First-principles data

* Al₃GaN₂P₂ (space group #6), +4.5% uniaxial deformation along [001]: HSE06 theoretical direct gap E_g,dir 1.375 eV
* Al₄CuCo₃ (space group #123): GGA-PBEsol density of states N(E) averaged over approximately E_F ± 0.2 eV 0.390 states/eV per atom, VRH shear modulus G 107.5 GPa, modulus of elasticity (Hill average) 267.7 GPa, C11 288.1 GPa, C12 119.9 GPa, C13 128.0 GPa
* Nb₃TiTa₂ (space group #166), constrained to the Ta₂Nb₃V lattice: PBEsol+DMFT highest long-lived on-site d-electron moment in the paramagnetic (PM) phase 0.139 μB, max. instantaneous d moment 1.731 μB, effective mass enhancement 1.074
* CdMg₃Te₄ (space group #215): mBJ theoretical band gap 2.77 eV [observed: CdMg3Te4 (alloy, F-43m): band gap = 2.8 eV (film)]
* InAl4P4Sb (space group R3m): PET-MAD-S 1.6+D3(BJ) (machine-learned potential) lowest zone-center optical phonon frequency (negative if imaginary) 45.05 cm⁻¹, directionally averaged lattice thermal conductivity κ_L at 300 K 29.76 W/m-K, κ_ph(300 K) perpendicular to the c axis 36.90 W/m-K, c-axis lattice thermal conductivity at 300 K 15.49 W/m-K, average lattice thermal conductivity of the isotopically pure crystal at 300 K 29.98 W/m-K
* CoIrW₂ (space group #123): LDA lowest zone-center optical phonon frequency (negative if imaginary) 115.8 cm⁻¹
* CdPSeS2 (space group C2/m): LDA theoretical direct gap E_g,dir 1.811 eV
* ThCaRbCsSe₄ (space group #10): TASK effective mass of electrons 1.04 m0
* In₂Au₃Sc₂ (space group #166), constrained to the Sc₂Rh₃In₂ lattice: LDA density of states N(E) averaged over approximately E_F ± 0.2 eV 0.551 states/eV per atom
* LaGaF6 (space group Fm-3m): HSE06 average volume per atom 18.8 Å³ per atom
* Al₃Os₂Ca (space group #123): HISS bulk modulus B_0 123 GPa
* Zn₂Cu₂LaB (space group #123): GGA-PBEsol (remark: without LO-TO splitting) highest-frequency Γ mode without LO–TO splitting 504 cm⁻¹
* TiPtAg (space group I4mm): SCAN+rVV10 formation enthalpy -0.66 eV/atom
* SrCaS2O8 (space group P-3m1): HSE06 average volume per atom 15.0 Å³ per atom
* MgHg₄Se₄Te (space group #44): GGA-PBEsol VRH shear modulus G 13.45 GPa, modulus of elasticity (Hill average) 36.88 GPa, Poisson's ratio (Voigt–Reuss–Hill average) 0.371, polycrystalline longitudinal sound velocity 3.033 km s⁻¹, speed of sound (shear waves, polycrystal) 1.372 km s⁻¹, Debye temperature derived from elastic moduli 149.0 K
* MnBa₂H₇ (space group #8): HSE06 bulk modulus B_0 41 GPa
* AuLiAg₆Pt₄ (space group #139): r²SCAN (remark: without LO-TO splitting) highest-frequency Γ mode without LO–TO splitting 306 cm⁻¹
* Bi₄Ga₄CdTe (space group #160), (112̄0) biaxial strain, ε = -1.5%: HISS+SOC average volume per atom 31.6 Å³ per atom
* ZrV5N6 (space group P-3m1): HSE06 theoretical band gap 0.00 eV
* KSeO2F (space group P21/m), -0.8% uniaxial strain along [100]: HSE06 (remark: without LO-TO splitting) highest-frequency Γ mode without LO–TO splitting 937 cm⁻¹
* Cu₃SbTe₄ (space group #121): HSE06 formation enthalpy -0.16 eV/atom
* N₃Cl (space group #36), pressure: 8 GPa: HSE06+D3 theoretical band gap 3.32 eV
* RbICl2 (space group P63/mmc): WC theoretical band gap 2.06 eV
* AlRuMg (space group #47): PBEsol+DMFT theoretical band gap 0.00 eV
* CuSrBaO₂Se (space group #139), (001) biaxial strain, ε = +0.5%: r²SCAN lowest zone-center optical phonon frequency (negative if imaginary) 85.19 cm⁻¹
* AuK₅Br₄ (space group #12): r²SCAN (remark: without LO-TO splitting) highest-frequency Γ mode without LO–TO splitting 135 cm⁻¹
* Al₄In₂N₃As₃ (space group #156): HSE06 formation enthalpy -0.43 eV/atom
* delafossite CuLaO₂, +3% [112̄0] uniaxial strain, lateral dimensions fixed: MACE-MPA-0 (machine-learned potential) strain energy 7.695 meV/atom, axial stress under uniaxial loading (tensile positive) 4.359 GPa
* Hf₃C₂N (space group #164), shear strain of +1.8% between the [0001] and [11̄00] directions: r²SCAN density of states N(E) averaged over approximately E_F ± 0.2 eV 0.148 states/eV per atom, strain energy 2.443 meV/atom, stress in shear 3.635 GPa
* GaNb₂C MAX phase (space group #194), (0001) biaxial strain, ε = -0.75%: HSE06 (remark: without LO-TO splitting) highest-frequency Γ mode without LO–TO splitting 670 cm⁻¹
* α-N (space group Pa-3), at 1.5 GPa: r2SCAN+D3(BJ) (remark: doubtful: the result may have an error that comes from the set-up or the analysis) lowest zone-center optical phonon frequency (negative if imaginary) 38.01 cm⁻¹
* Sb₃AlN₃P (space group #156), constrained to the In₃AlN₃P lattice: HISS+SOC theoretical band gap 0.00 eV